First-principles data

Q: What does DFT (r2SCAN) give for Cu2GeSTeSe (space group P21)?
A: The ρ is 5.504 g/cm³, the average nearest-neighbour interatomic distance is 2.341 Å, the unit cell dimension a is 6.810 Å, the unit-cell parameter b is 6.507 Å, the lattice parameter c is 6.835 Å and the lattice angle β of the conventional cell is 119.2 deg.

Task: estimate the hybrid DFT (HSE06) result for LuScTa2O8 (space group C2).
Answer: calculated minimum direct energy gap 5.655 eV

Task: estimate the DFT (r2SCAN) result for TiTaMo2O6 (space group R3) (on the lattice of TiVMo2O6).
Answer: average nearest-neighbour interatomic distance 2.011 Å and Ta-site bond length averaged over the 6 nearest neighbours 2.095 Å

Q: What does DFT (r2SCAN) give for InGa3As3N (space group Pm)?
A: The average volume per atom is 21 Å³ per atom.

Task: estimate the DFT (PBEsol) result for CsRbCa2Sb2 (space group P4mm).
Answer: average volume per atom 41 Å³ per atom

Q: What does DFT (PBEsol) give for PbMg4SeTe4 (space group I4/mmm) (at 6 GPa) (remark: doubtful)?
A: The static k value is 25.

Q: What does AM05 give for Sn2Cd2Se3Te (space group Pm)?
A: The formation enthalpy is -0.3 eV atom⁻¹.

Task: estimate the DFT (PBEsol) result for NaInSe2 (space group P-3m1) (-1% biaxial strain in the (0001) plane) (remark: without LO-TO splitting).
Answer: highest optical phonon frequency at Γ 214 cm-1

Task: estimate the PET-MAD-S 1.6 (machine-learned potential) result for LaRuAs2 (space group R-3m).
Answer: formation enthalpy -0.9 eV atom⁻¹

Q: What does DFT (r2SCAN) give for CoNiSn2 (space group P-3m1)?
A: The ρ is 8.750 g/cm³, the average nearest-neighbour interatomic distance is 2.569 Å, the unit cell dimension a is 3.897 Å, the lattice parameter c is 5.124 Å and the Ni-site bond length averaged over the 8 nearest neighbours is 2.591 Å.

Q: What does DFT (LDA) give for MgZnHgCl6 (space group Cm) (remark: doubtful)?
A: The mh* (harmonic average over directions) is 1.186 m₀.

Task: estimate the EAM (force field) result for L12 ZrPt3 (+1.5% biaxial strain in the (001) plane).
Answer: average volume per atom 17 Å³ per atom
In the lab, unstrained ZrPt3 (Pm-3m) shows a volume of 15.88 Å³/atom (diffraction).

Q: What does DFT (r2SCAN) give for Ba3Ga2O6 (space group I4/mmm)?
A: The formation enthalpy is -2.5 eV atom⁻¹.

Task: estimate the HSE06+BSE result for Sr2V2O7 (space group C2/m).
Answer: Eb (lowest direct exciton) 2.249 eV, spectral position of the lowest-energy bright exciton 3.340 eV and real part of the complex refractive index at 589 nm with excitonic effects 1.944

Task: estimate the hybrid DFT (HSE06) result for Ru5TiSi4 (space group P4/mmm) (remark: doubtful: it includes the strain energy of another functional's geometry).
Answer: formation enthalpy -0.9 eV atom⁻¹

Task: estimate the PET-MAD-S 1.6 (machine-learned potential) result for InAl2AsSb2 (space group Cm).
Answer: maximum phonon frequency at Γ (simulation cell) 331.2 cm-1